Simulation summary

1. Zr4CP3 (Pm-3m, no. 221): PBEsol bulk modulus B 161 GPa
2. La2BaSe3 (P-3m1, no. 164), +3.6% shear strain between [11-20] and [0001]: revTPSS average DOS within approximately ±0.2 eV of the Fermi level 0.460 states/eV per atom
3. Co2ZrP2 (P-3m1, no. 164), +2% uniaxial strain along [11-20]: PBEsol lowest zone-centre optic mode frequency (negative when imaginary) 166.8 cm-1
4. Mn3Mo (Immm), -2.4% biaxial strain in the (001) plane, other dimensions held: PBEsol+SOC magnetic moment per atom 0.7 μ_B/atom
5. TiSe (P-6m2, no. 187): PBEsol mean atomic volume 17 Å³ per atom; vs measured: TiSe (P63/mmc): volume 17.06 Å³/atom (diffraction)
6. SnAg2MgS4 (P-42m, no. 111), -3% biaxial strain in the (001) plane: HSE06 calculated band gap E_g 1.7 eV
7. Cd4Mo (Im-3m, no. 229), on the lattice of MoIn4: r2SCAN (remark: without LO-TO splitting) highest optical phonon frequency at Γ 240 cm-1
8. Au3Si (Pmmm): PBEsol mean atomic volume 17 Å³ per atom
9. CsScGeBr6 (P312), at 4 GPa: HSE06+BSE ground-state direct-exciton binding energy 0.717 eV, excitation energy of the lowest-lying bright excitonic state 2.584 eV
10. CaHgIn2F10 (P-1): HSE06 calculated E_g^dir 4.611 eV
11. CdZn3S3Se (R3m): PBEsol directional harmonic mean hole mass ⟨1/m_h*⟩⁻¹ 0.303 m_e, G_H 27.31 GPa, modulus of elasticity (Hill average) 72.41 GPa, elastic stiffness c11 110.8 GPa, elastic stiffness c12 48.87 GPa
12. RuAsP (Pmn2_1, no. 31), +2% biaxial strain in the (001) plane: BEEF-vdW mean atomic volume 17 Å³ per atom
13. SnNa2K2O4 (C2/m, no. 12): PBEsol (remark: doubtful) static k value 9
14. defect chalcopyrite ZnGa2Te4 (I-4): PBEsol elastic stiffness c44 29.07 GPa, highest Γ-point phonon frequency of the simulation cell 213.9 cm-1, Poisson's ratio (Hill) 0.243, polycrystalline longitudinal elastic wave velocity v_l 3.328 km s⁻¹, v_t (polycrystal) 1.939 km s⁻¹, Debye temperature derived from elastic moduli 207.1 K
15. In2Al3Sb5 (R-3m): r2SCAN theoretical density 6.004 g/cm^3, average nearest-neighbor distance 2.890 Å, lattice parameter a 4.147 Å, unit-cell parameter c 51.23 Å, average Sb-site bond length (6 nearest neighbors) 2.944 Å
16. ZnPdCa2P2 (P-6m2, no. 187): SCAN calculated band gap E_g 0.0 eV
17. BaNi3Ag2 (P6/mmm), on the lattice of BaPt3Ag2: LDA average DOS within approximately ±0.2 eV of the Fermi level 1.179 states/eV per atom, largest local spin magnetic moment μ_spin 0.035 μB
18. PdNiPt4Fe6 (I4/mmm, no. 139): LDA (remark: doubtful: it includes the strain energy of another functional's geometry) formation energy per atom 0.0 eV per atom
19. Mg2AgGaTe4 (I-42m): HSE06 calculated band gap E_g 2.1 eV
20. NiLaCa (Cmcm, no. 63): r2SCAN lattice parameter a 3.905 Å, unit-cell edge length b 22.10 Å, unit-cell parameter c 4.101 Å, theoretical density 4.461 g/cm^3, average nearest-neighbor distance 2.966 Å
21. SO2 (Ama2): PBEsol calculated band gap E_g 4.2 eV
22. BiNa2CsF6 (R3, no. 146): PET-MAD-S 1.6 (machine-learned potential) bulk modulus B 31 GPa
23. Ga2BAs3 (I-4m2, no. 119), +3% biaxial strain in the (001) plane: HSE12 calculated E_g^dir 1.409 eV
24. SnInTlZnP4 (I-4, no. 82): HSE06 mean atomic volume 25 Å³ per atom